DFT results

At the r2SCAN+rVV10 level, CoIn3Al8Sb12 [P1] shows a net magnetic moment μ of 0.1 μ_B/atom. At the r2SCAN+rVV10 level, the (11-2) surface of C6Te2F12 [P21/c] shows a surface formation energy of 0.1 J m-2. At the hybrid DFT (HSE06) level, BiZn2VO6 [Pnma] shows a theoretical direct band gap of 4.26 eV and a theoretical E_g (with SOC) of 3.89 eV. Experiment gives BiZn2VO6 (phase not stated) a band gap of 2.4 eV. Experiment gives BiZn2VO6 (P-1) a band gap of 2.4 eV (powder, diffuse reflectance). According to r2SCAN+rVV10, the (103) facet of Ir4Ge5 [P-4c2] (remark: may be polar) has a surface formation energy of 1.9 J m-2. At the hybrid DFT (HSE06) level, Cs2SiS3 [C2/m] shows an E_form of the lowest-energy stoichiometric antisite pair of 2.54 eV. According to DFT (r2SCAN), Hf15AgGe16 [Cm] has a formation enthalpy of -0.6 eV/atom. According to DFT (r2SCAN), Hf5Ge3 [P6_3/mcm] has a formation enthalpy of -0.7 eV/atom. According to r2SCAN+rVV10, TmNi3As2 [Pmmn] has a volumetric mass density of 9.60 g/cm3, an energy above the convex hull of competing phases of -4 meV per atom and a DOS(E_F) of 0.55 per eV per atom. At the r2SCAN+rVV10 level, RbNaCdO2 [I-4m2] shows a net magnetic moment μ of 0.0 μ_B/atom. According to DFT (r2SCAN), HfCuSiAs [P4/nmm] has a shear modulus G of 81 GPa and a Young's modulus (Y) of 203 GPa. At the DFT (r2SCAN) level, CsTi4S8 [R-3m] shows a bulk modulus B of 27 GPa. According to DFT (r2SCAN), the (011) surface of AgAuSe [C2/m] has an ionization potential (IP) of 5.6 eV. At the the study of a defect in DD-RSH-CAM (with r2SCAN+rVV10's lattice and size correction) level, a hydrogen interstitial defect (H_i) in MgGeAs2 [I-42d] shows a defect acceptor level above the VBM (DD-RSH-CAM) of 1.21 eV, a DD-RSH-CAM energy separation between the deepest defect level and the nearer of the VBM and CBM of 0.57 eV, an interstitial H donor level below the CBM (DD-RSH-CAM) of 0.57 eV and a DD-RSH-CAM defect formation energy of the +1 hydrogen interstitial at the valence band edge (relative to gaseous H2) of 0.70 eV. At the DFT (r2SCAN) level, PbFCl-type SrClF shows a formation enthalpy of -3.6 eV/atom. According to r2SCAN+rVV10, Cd2SnGeP4 [I-4] has a theoretical band gap E_g of 1.1 eV. At the r2SCAN+rVV10 level, Cs2Si2Se5 [C2/c] shows a V/N of 34 A^3/atom.